PBEsol predicts that La2PtPdP2 [P-6m2] has a second-order elastic constant C33 of 145.0 GPa, a second-order elastic constant C44 of 45.09 GPa, an intraband plasma frequency ω_p (isotropic average) of 2.345 eV, a Drude ħω_p (ab-plane component) of 2.709 eV, a c-axis Drude plasma frequency of 1.346 eV and a direction-averaged ρλ of 38.22 10⁻¹⁶ Ω m².
r2SCAN predicts that Ca5Te3SSe [Cm] (on the lattice of Sr5Te3SSe) has a calculated energy gap of 2.3 eV.
PET-MAD-S 1.6 (machine-learned potential) predicts that In2Ga2P3As [P3m1] (remark: without LO-TO splitting) has a highest-frequency Γ mode without LO–TO splitting of 370 1/cm.
r2SCAN+rVV10 gives Tl2BaSn2Te4 [C2/m] (+1.5% uniaxial strain along [010]) a strain energy of 1.014 meV/atom and a uniaxial stress σ (positive in tension) of 0.595 GPa.
PBEsol predicts that MgCd3Te2S2 [Fmm2] (remark: doubtful) has an orientationally averaged electronic relative permittivity ε_r,∞ of 6.987 and a static refractive index n(0) averaged over directions of 2.643.
HSE12s predicts that Nb5Mo3 [P4/mmm] has a calculated energy gap of 0.0 eV.
HSE03 gives Sc3In3GaN7 [R3m] (-1% biaxial strain in the (0001) plane) a calculated energy gap of 1.4 eV.
MS-B86bl gives TaAu [P4/nmm] a formation energy from the elements of -0.1 eV/atom.
MACE-MPA-0 (machine-learned potential) gives KGeO6I [P312] (+2.4% uniaxial strain along [1-100], other dimensions held) a strain energy of 4.538 meV/atom and a uniaxial stress σ (positive in tension) of 3.784 GPa.
HSE06 gives Rh5Al3 [Cmmm] an average volume per atom of 13 Å³/atom.
SevenNet-0 (machine-learned potential) predicts that BaZn2Sn [R-3m] has a Hill-averaged shear modulus G_H of 7.86 GPa, a Hill-averaged Young's modulus of 21.96 GPa, a second-order elastic constant C11 of 51.46 GPa, a second-order elastic constant C12 of 34.15 GPa, a second-order elastic constant C13 of 28.08 GPa and a second-order elastic constant C33 of 41.88 GPa.
HSE12s gives Sn3Si6C [Imm2] a calculated energy gap of 0.0 eV.
PBEsol gives Rb2PtSe2 [Immm] (+3.6% biaxial strain in the (100) plane, other dimensions held) a total (electronic + ionic) dielectric constant of 11.
LDA predicts that NbMoNi4Si6 [Pm] has an average volume per atom of 13 Å³/atom.
HSEsol gives BaCuYSe3 [P21/m] a calculated energy gap of 1.4 eV.
PBEsol gives TaNbCu2Si4 [P4mm] a room-temperature resistivity of 28 μΩ-cm.
As measured, CaZnSn (P63mc) has a volume of 23.86 Å³/atom (diffraction). r2SCAN gives CaZnSn [P63/mmc] an average volume per atom of 25 Å³/atom.
WC predicts that Cu3Si [I4/mmm] has an average volume per atom of 12 Å³/atom.
HSE12s gives AgTl2AsTe2 [I-4m2] a calculated energy gap of 0.0 eV.
rVV10 predicts that 2H-NbSe2 has a formation energy from the elements of -0.8 eV/atom.
PBEsol predicts that Mg3SnS4 [P4/mmm] has a lowest optical phonon frequency at Γ (imaginary shown as negative) of 67.71 1/cm.
r2SCAN predicts that Cd2Mg2S3Se [Pmm2] has a lowest optical phonon frequency at Γ (imaginary shown as negative) of 46.34 1/cm.
r2SCAN+D3(BJ)-ATM predicts that LuCuO2 [R-3m] (-1% biaxial strain in the (10-10) plane) has an average volume per atom of 14 Å³/atom.
LDA gives Al4Te2SeS [R3m] a formation energy from the elements of -0.5 eV/atom.